Calculated properties

GGA-PBEsol run on TaW2Ti4Cr2 in C2/m finished: volume per atom = 15.0 Å^3/atom
r2SCAN meta-GGA run on Ba2BiBr in R-3m finished: GH = 12.39 GPa, Hill-averaged Young's modulus = 31.08 GPa, single-crystal elastic constant C11 = 42.94 GPa, single-crystal elastic constant C12 = 14.69 GPa, single-crystal elastic constant C13 = 14.94 GPa
HSE06 hybrid DFT run on Mn3Si in P63/mmc, uud state finished: theoretical bandgap energy = 0.00 eV; vs experiment: Mn3Si (Fm-3m): band gap 0 eV (metallic, no gap)
GGA-PBEsol run on Hf8NiCo3 in P4/mmm, +0.75% biaxial strain in the (001) plane finished: net spin moment = 0.09 μB per atom
r²SCAN+rVV10 run on Ni7Sn in P-6m2, biaxial ε∥ = -3.6%, (0001) plane finished: net spin moment = 0.40 μB per atom
GGA-PBEsol run on hcp Al in P63/mmc, +3.6% shear strain between [0001] and [11-20] (remark: doubtful: the k-mesh, or the interpolation on it, may be too coarse) finished: E_strained − E_unstrained = 1.393 meV atom⁻¹, shearing stress = 0.725 GPa
r2SCAN meta-GGA run on BaAg2VTeS2Se in P1, using the BaAg2HfTeS2Se cell parameters finished: net spin moment = 0.12 μB per atom
r²SCAN+D3(BJ) run on C24H20Si in P-421c, biaxial ε∥ = +0.5%, (110) plane finished: volume per atom = 9.5 Å^3/atom; vs experiment: unstrained C24H20Si (P-421c): volume 10.29 Å³/atom (293 K, diffraction)
LAK run on TiB2 in P6/mmm, using the CrB2 cell parameters finished: mean density of states in a window of roughly ±0.2 eV centred on EF = 0.121 states/eV per atom
MS2 run on Pb7Se3Te4 in R-3m, R-3m-ordered, unlike-pair fraction 29% (remark: doubtful: it includes the strain energy of another functional's geometry) finished: formation energy = -0.43 eV/atom
SevenNet-0 (machine-learned potential) run on Ni9ZnSb2 in P4/mmm finished: bulk modulus K = 185 GPa
GW (G0W0 from HSE06) run on CuCdAlS3 in Cm finished: theoretical min. direct gap = 1.919 eV
GGA-PBEsol run on CsAg2Br3 in Cmcm finished: hole effective mass (harmonic mean over directions) = 1.063 m_0, GH = 4.97 GPa, Hill-averaged Young's modulus = 13.07 GPa, Poisson's ratio (Voigt–Reuss–Hill average) = 0.313, speed of sound (longitudinal, polycrystalline) = 1.925 km s⁻¹
GGA-PBEsol run on Sr2NiO3I in P4/nmm (remark: without LO-TO splitting) finished: highest optical phonon frequency at Γ = 573 1/cm
HSE06 hybrid DFT run on B20 CoGe in P213, +0.75% biaxial strain in the (111) plane finished: theoretical bandgap energy = 0.00 eV; vs experiment: unstrained CoGe (P213): band gap 0 eV (metallic, no gap)
r²SCAN+rVV10 run on Ga5PAs4 in Imm2, +3% equibiaxial strain in (001), other strain components zero finished: theoretical bandgap energy = 0.61 eV; vs experiment: GaP0.2As0.8 (alloy, F-43m): band gap 1.67 eV (polycrystal, 1e+17 carriers per cm³, 300 K, direct, electroreflectance)
GGA-PBEsol run on Heusler MnCo2Si, biaxial ε∥ = -1.2%, (001) plane finished: density = 7.851 g cm⁻³, avg. NN distance rNN = 2.399 Å, shortest bond length from Si to its first coordination sphere = 2.399 Å, longest Si–X distance (X = first-shell neighbor) = 2.399 Å, strain along the (001) plane normal = 1.392 %
GGA-PBEsol run on Sr3SnTe4 in Pmm2 finished: volume per atom = 35.2 Å^3/atom
r2SCAN meta-GGA run on Mg2Pb2Zn3S7 in Cm, on the lattice of Mg2Cd2Zn3S7 finished: electron effective mass = 0.99 m_0
evGW0@r²SCAN run on cubic PbTiO3 in Pm-3m finished: theoretical min. direct gap = 3.322 eV, median of the optical transition energies = 7.270 eV
r²SCAN+rVV10 run on Pb2H2Cl4 in P21/c finished: density = 4.480 g cm⁻³, avg. NN distance rNN = 1.976 Å, unit-cell edge length a = 8.974 Å, unit cell dimension b = 5.713 Å, cell length c = 9.267 Å, conventional-cell β = 119.4 degrees
HSE06 hybrid DFT run on Ca3MgC6 in Pm finished: theoretical bandgap energy = 1.85 eV
DSH run on PbMoO4 in I41/a, pressure: 16 GPa finished: theoretical bandgap energy = 2.79 eV
Vashishta (force field) run on SiC in P3m1, +2% strain along [1-100], no Poisson relaxation finished: E_strained − E_unstrained = 4.975 meV atom⁻¹, uniaxial tensile stress (negative in compression) = 7.563 GPa
HSE06+D3(BJ) run on RbVOI4 in C2/m finished: largest local magnetic moment (spin contribution) = 1.392 Bohr magnetons
SCAN run on V3Rh in Pm-3n (remark: doubtful) finished: mean density of states in a window of roughly ±0.2 eV centred on EF = 0.643 states/eV per atom
DFT-LDA run on RuPt4NiSi4 in Amm2 finished: theoretical bandgap energy = 0.00 eV
PET-OMat-S (machine-learned potential) run on Hf3TaS5Te3 in P3m1 (remark: doubtful: it includes the strain energy of another functional's geometry) finished: formation energy = -1.13 eV/atom
HSEsol run on SrAg2Sn2 in P4/nmm finished: theoretical bandgap energy = 0.00 eV
HSE06+D3 run on Sb4SSe3Te2 in R3m, biaxial ε∥ = -3%, (0001) plane finished: strain along the (0001) plane normal = 2.918 %
HSE06 hybrid DFT run on C26H18N4Ni in Cmc21, pressure: 1.5 GPa finished: electron effective mass = 1.60 m_0
r²SCAN+rVV10 run on SnZrMoS6 in P3m1 finished: formation energy = -1.00 eV/atom